Calculations on In2Rh3S2 [R-3m, rhombohedral] with anisotropic Eliashberg theory in PBEsol yield a superconducting temperature by anisotropic Eliashberg theory of 0.7 K.
With r2SCAN, from the optical spectrum, we obtain for Ag6MgSn [P4/mmm, tetragonal] a plasma energy of the free electrons of 7.23 eV.
With DFT (PBEsol), we obtain for Sb3TeY4 [Pmmm, orthorhombic] a shear modulus of 39 GPa and a Young's modulus of 98 GPa.
Calculations on KScGe2O6 [C2/c] with HSE06 hybrid DFT yield a formation energy of -2.31 eV per atom.
With HSE06 hybrid DFT, we obtain for CuInS4Sn [Imma, orthorhombic] a calculated band gap of 1.33 eV. Experiment gives CuInS4Sn (alloy, Fd-3m) a band gap of 1.52 eV (UV-vis-NIR spectroscopy).
With r2SCAN+rVV10, we obtain for the (010) surface of ScGeTe4 [Cmc21] a surface energy of 0.20 J/m².
With r2SCAN meta-GGA, we obtain for Cl6K3Tb [P2_1/c, monoclinic] (remark: 4f moments left out) a net magnetic moment of 0.00 μB per atom.
Calculations on the (11-20) surface of CdAlAsSe [R3m] with r2SCAN+rVV10 yield an ionization potential of 5.79 eV.
Calculations on Y2AuSi3 [Fddd] with r2SCAN meta-GGA yield a ratio of the second-greatest to the greatest of the three principal plasma energies of 0.96, a share of sunlight that a flat surface absorbs of 49 %, a transmittance of daylight through a film 10 nm thick of 21 %, a plasmonic quality −ε1/ε2 at 633 nm of 0.00, a reflectance at 633 nm of 52 % and a contrast of the reflectance between polarisations at 633 nm of 2 points.
With r2SCAN+rVV10, we obtain for ILaNi [P-3m1, trigonal] a density of 6.12 g/cm³, an energy above competing phases of 31 meV/atom and a cohesive energy of 4.49 eV/atom.
Calculations on W3TeO12 [P1] with AMSET without the carriers' screening of phonons (r2SCAN's bands fitted to HSE06's, with spin-orbit coupling) yield a mobility of electrons at 900 K by AMSET of 6 cm²/(V s), a peak power factor with electrons at 900 K by AMSET of 3.4 μW/(cm K²), a Seebeck coefficient with 10¹⁹ electrons per cm³ at 900 K by AMSET of -363 μV/K, a peak figure of merit with electrons at 900 K for an assumed lattice of 0.22, a mobility of electrons at 900 K by AMSET along the second-best axis of 6 cm²/(V s) and a rate at which polar phonons scatter electrons in the pure crystal at 900 K of 407.2 per ps.
With DFT (PBEsol), we obtain for rock-salt hafnium nitride [Fm-3m, cubic] a logarithmic mean energy of the phonons that couple of 25.7 meV, a London penetration depth without defects of 28 nm, a coherence length without defects of 122 nm, a spread of the superconducting gap over the Fermi surface of 44 % and a product of λ and the phonons' mean square energy of 1095 meV².